DFT results

HSE run on Al1 Au1 S2 [No. 13] finished: lowest ω_opt(Γ) (< 0 if imaginary) = 46.00 cm⁻¹
r2SCAN+D3(BJ) run on Hf3 In1 Ti2 [No. 65], at 3 GPa finished: volume = 19.5 Å3/atom
vdW-DF3-opt2 run on YAl2 [P6/mmm] finished: volume = 20.7 Å3/atom
GGA-PBEsol run on Ag1 Rh2 Sc1 [No. 123] finished: enthalpy of formation = -0.44 eV/atom
PET-OMat-S+D3(BJ) (machine-learned potential) run on Ge1 N2 Zn1 [No. 122], -1% biaxial strain in the (001) plane finished: energy relative to the unstrained structure = 1.662 meV per atom, mean biaxial stress (tension positive) = -2.367 GPa
GGA-PBEsol run on F1 Mg1 N1 Sr1 [No. 160] finished: calculated band gap Eg = 1.31 eV
GGA-PBEsol run on Ag2CaCl4 [C2/m] finished: lowest ω_opt(Γ) (< 0 if imaginary) = 32.94 cm⁻¹, average ε∞ = 3.642, long-wavelength refractive index n∞ averaged over polarisation directions = 1.909
PET-OMAD-S (machine-learned potential) run on As2 S5 Se1 Sn3 [No. 1], +0.5% biaxial strain in the (010) plane (remark: without LO-TO splitting) finished: top zone-centre optical mode = 341 cm⁻¹
LDA+SOC run on C1 Hf1 In1 Sc2 [No. 123], +1.5% uniaxial strain along [110] finished: density of states N(E) averaged over approximately EF ± 0.2 eV = 0.430 states/eV per atom
rSCAN run on Pd1 Sb1 Ti6 [No. 200] finished: density of states N(E) averaged over approximately EF ± 0.2 eV = 0.939 states/eV per atom
GGA-PBEsol run on wurtzite ZnTe [P63mc] finished: volume = 27.9 Å3/atom [observed: volume 27.59 Å³/atom (diffraction)]
evGW0@r2SCAN run on Ag2 Ga1 In1 Se3 Te1 [No. 1] finished: calculated band gap Eg = 1.03 eV
PET-OMat-S (machine-learned potential) run on Au1 Ir1 Pt1 Ti1 [No. 47] finished: volume = 15.6 Å3/atom
RPA@r2SCAN run on Cd1 Ga1 Sb1 Se1 [No. 160] finished: enthalpy of formation = -0.47 eV/atom
r2SCAN+SOC run on La2 Ni1 Zn1 [No. 38], +1.5% biaxial strain in the (001) plane finished: density of states N(E) averaged over approximately EF ± 0.2 eV = 0.895 states/eV per atom, Fermi-surface average of vF = 2.466 10⁵ m/s
GGA-PBEsol run on Ca2Nb2O7 [Cmc21] (remark: doubtful) finished: electron band mass = 1.34 mₑ